MoPt2-type VNi2, neutral Ni vacancy, 27-atom supercell | PBEsol | density of states within about 0.4 eV of the Fermi level: 0.888 states/eV per atom
MnGa4 [R-3m] | LDA | density of states within about 0.4 eV of the Fermi level: 0.420 states/eV per atom | largest spin moment on one atom: 0.923 μB [experiment: MnGa4 (Im-3m): ordered moment = 0.8 μB (for Mn, at 1.5 K, by neutron powder diffraction, on a polycrystal)]
CoAl3 [Pm-3m] | PBE | density of states within about 0.4 eV of the Fermi level: 0.400 states/eV per atom
Zr2CSn MAX phase [P6_3/mmc], B dopant on a C site, sublattice concentration 1/8 | PBEsol | density of states within about 0.4 eV of the Fermi level: 0.355 states/eV per atom
SnSi2Ge3 [P3m1] | r2SCAN | density of states within about 0.4 eV of the Fermi level: 0.055 states/eV per atom
NbW2S4Se2 [Cm], Al dopant on a W site (next to 3 S and 3 Se), 25% Al doping | optB88-vdW | density of states within about 0.4 eV of the Fermi level: 0.399 states/eV per atom
Ni3PdSiGe3 [Pm] | PBEsol | density of states within about 0.4 eV of the Fermi level: 0.312 states/eV per atom | energy of mixing from Pd4SiGe3 and Ni4SiGe3 in the P21/m structure: 18.51 meV/atom
NbW2MoSe8 [P-6m2] | vdW-DF2 | density of states within about 0.4 eV of the Fermi level: 0.234 states/eV per atom
B2 CoAl, Cr dopant on an Al site, sublattice concentration 1/16 | PBEsol | density of states within about 0.4 eV of the Fermi level: 0.607 states/eV per atom | spin polarisation near the Fermi level: 27.30 % | net spin moment of the cell: 3.622 μB | largest spin moment on one atom: 1.995 μB
Hf2TiC3 [I4/mmm], N substituting for C (next to 5 Hf and 1 Ti), 1 in 15 | r2SCAN+D3(BJ) | density of states within about 0.4 eV of the Fermi level: 0.141 states/eV per atom
bcc Ta | PBE | density of states within about 0.4 eV of the Fermi level: 1.308 states/eV per atom
beta-Ti3Au | PBEsol | density of states within about 0.4 eV of the Fermi level: 1.085 states/eV per atom
Ti4Si3Ge [P2/m] | PBE | density of states within about 0.4 eV of the Fermi level: 0.650 states/eV per atom
YSc3B8 [P6/mmm], N dopant on a B site (site 1 of 2), sublattice concentration 1/16 | AM05 | density of states within about 0.4 eV of the Fermi level: 0.289 states/eV per atom
CaF2-type NiSi2, neutral interstitial Si, 24-atom supercell | rSCAN | density of states within about 0.4 eV of the Fermi level: 0.302 states/eV per atom
Ir [Cmcm] | LDA | density of states within about 0.4 eV of the Fermi level: 1.175 states/eV per atom
CsO2 [I4/mmm], S dopant on an O site, (001)-oriented, in-plane biaxial strain of -2%, 1 of 16 sites doped | BLYP | density of states within about 0.4 eV of the Fermi level: 1.147 states/eV per atom
InNa3O2 [Pmmm], Cd dopant on an In site, sublattice concentration 1/4 | r2SCAN | density of states within about 0.4 eV of the Fermi level: 0.199 states/eV per atom
Ta2N [P-31m] | r2SCAN+rVV10 | density of states within about 0.4 eV of the Fermi level: 0.345 states/eV per atom
Li7ZnSi4 [R-3m], well-separated dopants | r2SCAN | density of states within about 0.4 eV of the Fermi level: 0.193 states/eV per atom
TaNbV4N6 [Amm2] | PBEsol | density of states within about 0.4 eV of the Fermi level: 0.345 states/eV per atom | energy of mixing from TaNb5N6 and TaV5N6 in the P-62m structure: 12.05 meV/atom
TiW3Al2C2 [P3m1], Mo dopant on a W site (site 2 of 3), sublattice concentration 1/12 | r2SCAN | density of states within about 0.4 eV of the Fermi level: 0.425 states/eV per atom
Ni4GeSi3 [R3], Fe dopant on a Ni site (next to 1 Ge, 6 Ni and 6 Si), 6.25% Fe doping | PBEsol | density of states within about 0.4 eV of the Fermi level: 0.386 states/eV per atom
MnFeCoSi [F-43m], neutral Mn vacancy, 32-atom supercell | LDA (remark: doubtful) | density of states within about 0.4 eV of the Fermi level: 0.938 states/eV per atom
cubic TaC | r2SCAN (remark: doubtful) | density of states within about 0.4 eV of the Fermi level: 0.290 states/eV per atom
hcp Co [P63/mmc], Mn substituting for Co, 1 in 36 | WC | density of states within about 0.4 eV of the Fermi level: 1.111 states/eV per atom | spin polarisation near the Fermi level: -29.77 % | largest spin moment on one atom: 2.093 μB
Cu2OSe [C2] | LDA | density of states within about 0.4 eV of the Fermi level: 0.385 states/eV per atom
HfZr3C4 [Pm-3m] | r2SCAN | density of states within about 0.4 eV of the Fermi level: 0.132 states/eV per atom | shear modulus (Hill average): 177.8 GPa | Young's modulus (Hill average): 425.8 GPa | energy of mixing from HfC and ZrC in the Fm-3m structure: 3.339 meV/atom
CePd2Si2 [I4/mmm], Al substituting for Si, under -1.6% of biaxial strain in the (001) plane, 1 in 10 | r2SCAN | density of states within about 0.4 eV of the Fermi level: 0.981 states/eV per atom | spin polarisation near the Fermi level: 35.38 % | largest spin moment on one atom: 0.664 μB
Ir3Te4Se4 [P-1], neutral interstitial Se, 33-atom supercell | r2SCAN | density of states within about 0.4 eV of the Fermi level: 0.429 states/eV per atom
Be2GaTi3 [P-3m1], neutral Ga-on-Be antisite, 36-atom cell | PBE | density of states within about 0.4 eV of the Fermi level: 0.733 states/eV per atom
CaCuP [P6_3/mmc] | LDA | density of states within about 0.4 eV of the Fermi level: 0.206 states/eV per atom